compound & space group & theory & volume per atom [Å3/atom] & experimental value \\
\hline
rhombohedral BaGa₂Ir & R3̄m & DFT-PBEsol & 23.0 & - \\
trigonal AuMgP & P3m1 & MACE-MPA-0 (machine-learned potential) & 20.5 & - \\
tetragonal BrH₈ISb₂ & P4mm & vdW-DF-C09 & 15.5 & - \\
tetragonal AgAl₅Ni₄ & P4/mmm & r²SCAN+rVV10 & 12.5 & - \\
cubic NbW₃ & Fm3̄m & DFT-PBEsol & 16.0 & - \\
ZrTi4Mn & C2/m & DFT-PBEsol & 16.3 & - \\
orthorhombic ClSSc & Pmmn & SevenNet-0+D3(BJ) (machine-learned potential) & 22.8 & - \\
Sc4IrAu2In & C2/m & DFT-HSE06 & 19.5 & - \\
tetragonal InSe₄Sn₂ & I4̄2d & DFT-PBEsol & 27.5 & - \\
Sr4Al3In & Pm & WC & 35.8 & - \\
orthorhombic MgSeTe₇Zn₇ & Pmm2 & optPBE-vdW & 29.7 & - \\
Mo3S2Se4 & Cm & rev-vdW-DF2 & 19.5 & - \\
orthorhombic AgSc₂Zn & Pmma & DFT-r2SCAN & 19.3 & - \\
L21 AlFe₂Ti & - & DFT-PBEsol & 11.9 & - \\
scheelite-type yttrium arsenate & - & r²SCANh & 11.6 & YAsO4 (I41/amd): volume 12.40 Å³/atom (diffraction) \\
tetragonal AsHfTi & I4/mmm & DFT-PBEsol & 16.8 & - \\
CaLa2Pt2 & P4/mbm & MACE-MPA-0 (machine-learned potential) & 26.7 & - \\
rock-salt neodymium phosphide & - & PET-OMat-S (machine-learned potential) & 25.6 & volume 25.18 Å³/atom (diffraction) \\
Ba3CaMg & Cmcm & r²SCAN+SOC & 51.7 & - \\
monoclinic NiPd₂PtS₈ & C2/m & HSE06+D3 & 19.0 & - \\
tetragonal GaIn₂Sb₃ & P4̄m2 & r²SCAN+rVV10 & 32.5 & - \\
tetragonal cerium fluorosulfide (CeSF) & P4/nmm & DFT-r2SCAN & 18.4 & volume 18.45 Å³/atom (diffraction) \\
monoclinic Mo₃S₅Se₅W₂ & Cm & rVV10 & 20.0 & - \\
Ta4CoIr3Ge4 & R3m & MACE-MPA-0 (machine-learned potential) & 18.2 & - \\